DFT (PBEsol) gives Rh5Mg in P-62m (remark: without LO-TO splitting) a top zone-centre optical mode of 324 1/cm.
r2SCAN+D3(BJ) gives Zr2SSe2Te in Cm (remark: without LO-TO splitting) a top zone-centre optical mode of 299 1/cm.
DFT (PBEsol) gives CuV3 in Cmmm (remark: without LO-TO splitting) a top zone-centre optical mode of 282 1/cm.
DFT (PBEsol) predicts that Ta2BaK2O7 in I4/mmm (at p = 8 GPa) (remark: without LO-TO splitting) has a top zone-centre optical mode of 838 1/cm.
DFT (LDA) predicts that scheelite-type zirconium germanate (remark: without LO-TO splitting) has a top zone-centre optical mode of 777 1/cm. In experiments on it, the highest zone-centre phonon is 802 cm⁻¹ (powder, Raman spectroscopy).
SevenNet-l3i5 (machine-learned potential) gives Ga2PtRhTi2 in P-6m2 (remark: without LO-TO splitting) a top zone-centre optical mode of 235 1/cm.
rVV10 predicts that WHf3S8 in P-6m2 (remark: without LO-TO splitting) has a top zone-centre optical mode of 388 1/cm.
DFT (PBEsol) predicts that MoV2O8 in Cmm2 (ε_[001] = +1%, uniaxial) (remark: without LO-TO splitting) has a top zone-centre optical mode of 978 1/cm.